Computed values

- orthorhombic RuWV₄ (Cmmm): HSE06 hybrid DFT volume 13.4 Å³ per atom
- tetragonal Mn₂Cd₃SeTe₄ (I4̄m2): CAM-B3LYP (remark: not the ground state) volume 33.0 Å³ per atom
- orthorhombic GaTiSi (Cmcm), at 12 GPa: GGA-PBEsol volume 13.6 Å³ per atom
- monoclinic Ca₃SrSb₈ (Cm): PET-OMat-S (machine-learned potential) volume 30.0 Å³ per atom
- TlBiS2 (R-3m), at 2 GPa: DFT-LDA volume 24.4 Å³ per atom [experimental value: TlBiS2 (R-3m) at ambient pressure: volume = 26.59 Å³/atom (295 K, diffraction)]
- rhombohedral AlZnCuBa (R3m): DFT-LDA volume 22.5 Å³ per atom
- rhombohedral PbGe₈C (R3m): r2SCAN meta-GGA volume 22.3 Å³ per atom
- rhombohedral NiCN₂ (R3̄m), -3% biaxial strain in the (0001) plane: r2SCAN meta-GGA volume 9.4 Å³ per atom [experimental value: unstrained NiCN2 (P63/mmc): volume = 9.98 Å³/atom (293 K, diffraction)]
- monoclinic ZrS₂ (P2₁/m): r2SCAN meta-GGA volume 20.5 Å³ per atom
- trigonal ZnLiNaS₂ (P3m1): r2SCAN meta-GGA volume 18.1 Å³ per atom
- monoclinic In₂ScLuN₄ (P2/m): r2SCAN meta-GGA volume 12.6 Å³ per atom
- V3Pd4 (P6/mmm): PET-MAD-S 1.6 (machine-learned potential) volume 14.3 Å³ per atom
- cubic Ca₃SrO₄ (Pm3̄m), +3% biaxial strain in the (001) plane: PET-OMat-S (machine-learned potential) volume 15.8 Å³ per atom
- rhombohedral Al₃Ga₂P₅ (R3m), at 4 GPa: r2SCAN meta-GGA volume 19.6 Å³ per atom
- orthorhombic NiPdSi₂ (Pmc2₁): rev-vdW-DF2 volume 13.5 Å³ per atom
- monoclinic Ta₂SrO₆ (C2/m): MACE-MPA-0 (machine-learned potential) volume 15.1 Å³ per atom [experimental value: Ta2SrO6 (Pnma): volume = 13.12 Å³/atom (diffraction)]
- trigonal Ni₂LaMgSi₂ (P3̄m1): GGA-PBEsol volume 16.6 Å³ per atom
- tetragonal KMg₄SbBi₂ (P4/mmm), +0.8% uniaxial strain along [001]: TM volume 30.3 Å³ per atom
- hexagonal ReTe₂ (P6₃/mmc): rVV10 volume 27.3 Å³ per atom
- tetragonal ZrYAs (I4/mmm): r2SCAN meta-GGA volume 22.1 Å³ per atom
- trigonal Bi₂BaO₆ (P3̄1m): r2SCAN meta-GGA volume 17.5 Å³ per atom
- CsScGeBr6 (P312), at 1 GPa: SevenNet-0 (machine-learned potential) volume 37.9 Å³ per atom
- stannite SnCdCu₂Se₄ (I4̄2m), +3% uniaxial strain along [001]: r2SCAN meta-GGA volume 24.7 Å³ per atom [experimental value: unstrained SnCdCu2Se4 (I-42m): volume = 24.26 Å³/atom (diffraction)]
- tetragonal Au₂RhSc (P4/mmm): PET-MAD-S 1.6 (machine-learned potential) volume 16.7 Å³ per atom